Volume, by material and method

### Y2SiO4(CO3) (P-1)
| source | value | notes |
|---|---|---|
| experiment | 11.40 Å³/atom | diffraction |
| DFT (r2SCAN) | 11.42 Å³/atom | calculated |

### BaTl4 (C2/m)
| source | value | notes |
|---|---|---|
| experiment | 30.98 Å³/atom | 293 K, diffraction |
| DFT (r2SCAN) | 32.33 Å³/atom | calculated |

### Rb2U3O8(TeO3)2 (P-1)
| source | value | notes |
|---|---|---|
| experiment | 17.52 Å³/atom | diffraction |
| DFT (r2SCAN) | 18.11 Å³/atom | calculated |
| r2SCAN+rVV10 | 17.36 Å³/atom | calculated |

### AgBiP2Se6 (R-3)
| source | value | notes |
|---|---|---|
| experiment | 25.30 Å³/atom | 293 K, diffraction |
| DFT (PBE) | 29.71 Å³/atom | calculated |
| PBE0 | 29.05 Å³/atom | calculated |
| DFT (PBEsol) | 25.14 Å³/atom | calculated |
| DFT (r2SCAN) | 27.16 Å³/atom | calculated |
| DFT-LDA | 23.83 Å³/atom | calculated |